Calculated properties

With LDA, we obtain for a HfZrN(100) slab (space group Pmn2_1) (t_film = 8.2 Å) (remark: doubtful: it includes the strain energy of another functional's geometry) a surface energy γ of 2.75 J/m2.
With r²SCAN, we obtain for Ni4Al2BiSb (space group Pm) (remark: doubtful: it includes the strain energy of another functional's geometry) a Ni2AlBi–Ni2AlSb mixing energy (Pmn21 endmembers as reference) of 12.10 meV atom⁻¹.
Calculations on a monoclinic Cu2SnS3(010) slab (t_film = 17.1 Å) with PBEsol yield an E_vac − E_CBM of 4.91 eV.
Calculations on TiSiO4 (space group Cmmm) with rigid-ion Morse (force field) yield a VRH shear modulus G of 128.7 GPa and a VRH-averaged elastic modulus E of 332.8 GPa.
With PBEsol, we obtain for a zinc substitutional on nickel in TiNiSi2 (space group Pmmm) (substitution level 1/8) a lattice parameter a of 3.499 Å, a b of 3.708 Å, a unit cell dimension c of 3.897 Å, a mean dopant–neighbour distance over the 12 closest atoms of 2.678 Å and a volume change per atom of 1.698 %.
Calculations on a free-standing 2D crystal of CaPb3I8 (space group P-3m1) (1 monolayer) with GLLB-SC yield a theoretical band-gap energy of 4.56 eV.
Calculations on SnSi4Ge2C3 (space group Imm2) with PBE yield a mean separation ⟨d⟩ between carbon and its 4 closest neighbors of 2.041 Å.
With LDA, we obtain for Mn2IrPt (space group C2/m) (remark: not the ground state; doubtful: it includes the strain energy of another functional's geometry) an E_form of -0.10 eV/atom.
Calculations on Mn substituting for Ti in ZrTiH2 (space group Pmmm) (1 in 8) with r²SCAN yield a N(E) within ~0.4 eV of E_F of 0.460 states/eV per atom, a spin polarisation near the Fermi level of -3.49 %, a net spin magnetisation per cell of 2.985 μB and a highest spin moment of any atom of 3.327 μB.
Calculations on TiTaRe2 (space group Fm-3m) with PBE yield a mean atomic volume of 15.8 Å³/atom.
With rev-vdW-DF2, we obtain for an antimony substitutional on selenium (next to 1 Mo and 2 W) in TaWMo2Se8 (space group Pmm2) (substitution level 1/16) a substitutional energy of 2.09 eV.
Calculations on neutral lithium in an interstitial position in Ga3AlN4 (space group P3m1) (+3% biaxial strain in the (0001) plane, 32-atom supercell) with vdW-DF-cx yield a theoretical maximum bandgap in the neighbourhood of the Fermi energy of 1.978 eV and a theoretical HOMO-LUMO energy gap ΔE_HL of 0.000 eV. When Al0.25Ga0.75N (alloy) is measured, the optical gap is 4.2 eV (film, nanostructure, 10 K, approximate absorption edge, waveguide layer in GaN quantum dot heterostructure, photoluminescence excitation).
With PBEsol, we obtain for GeSb2Se4 (space group R-3m) (remark: doubtful) a N(E) within ~0.2 eV of E_F of 0.346 states/eV per atom.
Calculations on a W2TiVO8(010) slab (space group Cmmm) (t_film = 3.4 Å) with PBE (remark: doubtful) yield a work function φ of 4.82 eV.
With PBE, we obtain for Ga4PN3 (space group P3m1) an E_form of -0.25 eV/atom.
With SevenNet-0 (machine-learned potential), we obtain for monoclinic ZrO2 (space group P2_1/c) a mean atomic volume of 12.2 Å³/atom. Experiment gives it a volume of 11.73 Å³/atom (298 K, diffraction).
Calculations on KNaTaNbO6 (space group F-43m) with r²SCAN yield an E_form of -2.86 eV/atom.
Calculations on a rock-salt MgSe(110) slab (t_film = 7.8 Å) with PBEsol+D3 yield an E_vac − E_CBM of 3.80 eV.
With PBEsol, we obtain for TaMo (space group Cmmm) a N(E) within ~0.2 eV of E_F of 0.721 states/eV per atom and a mean magnitude of the group velocity on the Fermi surface of 6.498 10⁵ m/s.
Calculations on the (110) surface of Lu2Si2O7 (space group C2/m) (5.3 Å film) with revPBE yield a theoretical band-gap energy of 3.79 eV. In experiments on bulk Lu2Si2O7 (C2/m), the optical gap is 7.15 eV (10 K, exciton peak in synchrotron VUV luminescence excitation).
Calculations on a Pb2SnS2Te(11-20) slab (space group P3m1) (t_film = 6.5 Å) with HSE03 yield a theoretical minimum direct band gap of 0.927 eV.
Calculations on a (001) thin film of Pt2Ni3Cu (~12 Å slab cut parallel to {101} of the tetragonal parent structure, with Ir occupying the outermost Ni sites) with LDA (remark: doubtful) yield a magnetization M of 0.20 μB/atom.
With LDA, we obtain for the (010) surface of InAl3N4 (space group Cm) (6.4 Å film) an E_vac − E_CBM of 4.09 eV.
With PBE, we obtain for a B2 CoFe(110) slab (t_film = 10.0 Å) a surface energy γ of 2.32 J/m2.
Calculations on GaAlN2 (space group Pmn2_1) with GW (G0W0 from PBE) yield a theoretical band-gap energy of 4.12 eV.
With PBEsol, we obtain for SiGe5N8 (space group Pm) a lattice parameter a of 7.969 Å, a b of 3.054 Å and a unit cell dimension c of 7.985 Å.
Calculations on AlBP2 (space group P-4m2) with GW (G0W0 from PBE) yield a theoretical band-gap energy of 1.30 eV.
With HSE06, we obtain for a vacancy-ordered double perovskite Cs2TeCl6(111) slab (t_film = 18.7 Å) a VBM depth below vacuum of 6.74 eV.
Calculations on beta-InSe (space group P6_3/mmc) with r2SCAN+D3(BJ)-ATM+SOC yield an E_form of -0.66 eV/atom. As measured, InSe (phase not stated) has a formation enthalpy of -118 kJ/mol (298.15 K).
With rigid-ion Morse (force field), we obtain for Ba2SrZrTi2O9 (space group P-3m1) an incompressibility of 167 GPa.
Calculations on the (010) face of löllingite (FeAs2) (t_film = 8.8 Å) with LDA (remark: doubtful) yield a surface energy γ of 1.75 J/m2.
Calculations on a neutral Au vacancy (6-fold site) in SrAu5 (space group P6/mmm) (36-atom cell) with PBE+D3(BJ) yield a N(E) within ~0.4 eV of E_F of 0.343 states/eV per atom.